Calculated properties

WTeO6 (space group #191), -1.2% biaxial strain in the (11-20) plane by r²SCAN → calculated band-gap energy 1.1 eV
NaRuBiSbO6 (space group #146), -1.2% biaxial strain in the (0001) plane by HSE06 → maximum local spin moment 0.840 Bohr magnetons
NaSrSbCl6 (space group #149) by HSE06 → enthalpy of formation -1.7 eV/atom
Ca2Al3Ga5 (space group Amm2), +2% biaxial strain in the (010) plane by PBEsol → cell volume per atom 21 Å³ per atom
In3Ga4Sb4As3 (space group R3m) by r²SCAN → theoretical density 5.489 g/cc, average distance from each atom to its closest neighbor 2.602 Å, lattice parameter along the a axis 4.333 Å, c lattice constant 74.53 Å, mean distance d_avg of the 4 nearest atoms from the Sb site 2.713 Å
elemental sulfur (space group #154), +1% uniaxial strain along [0001] by LDA → calculated direct band gap 2.191 eV
CuFeBr2I2 (space group #1), -1% biaxial strain in the (001) plane by MACE-MPA-0 (machine-learned potential) → cell volume per atom 37 Å³ per atom
thortveitite-type indium digermanate (space group #12), +4.5% shear strain between [001] and [010] by PBEsol+D3(BJ) → direction-averaged hole mass mh (harmonic mean) 1.200 mₑ
LiGaCl3Br (space group #1) by PBEsol → lowest optical-branch frequency at the BZ center (negative for an imaginary mode) 40.27 1/cm, average ε∞ 2.701, directionally averaged long-wavelength refractive index 1.643
RbSeO4F (space group P-1) by SevenNet-l3i5 (machine-learned potential) → cell volume per atom 19 Å³ per atom
Hf3Ti2Se9Te (space group P3m1), -4.5% uniaxial strain along [11-20] by rev-vdW-DF2 (remark: doubtful: the average over energy may be far from the value at the Fermi level itself, and can even change the other way) → electronic DOS in a window of about ±0.4 eV centered on the Fermi energy 0.286 states/eV per atom
NiCu5Sn2 (space group #25) by SevenNet-l3i5 (machine-learned potential) → incompressibility 117 GPa
zinc-blende AlAs (space group F-43m), -3% biaxial strain in the (001) plane by PBEsol → theoretical density 3.811 g/cc, average distance from each atom to its closest neighbor 2.436 Å, shortest As–X distance (X in the first shell) 2.436 Å, largest As–ligand distance in the first coordination shell 2.436 Å, strain component in the direction normal to (001) 2.933 % [experiment: unstrained AlAs (cubic, F-43m): density 3.76 g/cm³ (300 K)]
UNiSb (space group P63/mmc) by PBEsol+SOC → maximum local spin moment 1.622 Bohr magnetons, maximum on-site orbital magnetic moment (absolute value) 0.470 Bohr magnetons
HgZnSn2Sb4 (space group #42) by PBEsol → energy relative to the ordered I-4 structure 3.661 meV per atom
AgCN (space group R3m) by HSE06+D3 → calculated band-gap energy 4.7 eV
fluorite-type silicon(IV) oxide by rev-vdW-DF2 → cell volume per atom 8 Å³ per atom [experiment: SiO2 (P3221): volume 12.58 Å³/atom (298 K, diffraction)]
ZnBe4S2Se3 (space group #119) by SevenNet-l3i5 (machine-learned potential) → incompressibility 79 GPa
MoSnS2Se2 (space group #12) by rVV10 → electronic DOS in a window of about ±0.2 eV centered on the Fermi energy 0.458 states/eV per atom, G_VRH 24.13 GPa, modulus of elasticity (Hill average) 60.45 GPa, Poisson's ratio νH in the Hill approximation 0.253
Hf3TaS2Te5Se (space group #6), -1.5% biaxial strain in the (010) plane by LDA → electronic DOS in a window of about ±0.4 eV centered on the Fermi energy 0.409 states/eV per atom
C6N6O3 (space group #4), at 6 GPa by rVV10 → cell volume per atom 10 Å³ per atom
Er2SbSe (space group #166) by PET-OMat-S (machine-learned potential) → G_VRH 34.03 GPa, modulus of elasticity (Hill average) 87.07 GPa, C11 108.4 GPa, C12 34.97 GPa, C13 52.93 GPa, C33 93.78 GPa
In5SnSb2AsTe (space group #1), +1% biaxial strain in the (001) plane by AM05 → calculated band-gap energy 0.0 eV
CdAlSbTe (space group #160) by HSE06 → calculated band-gap energy 1.6 eV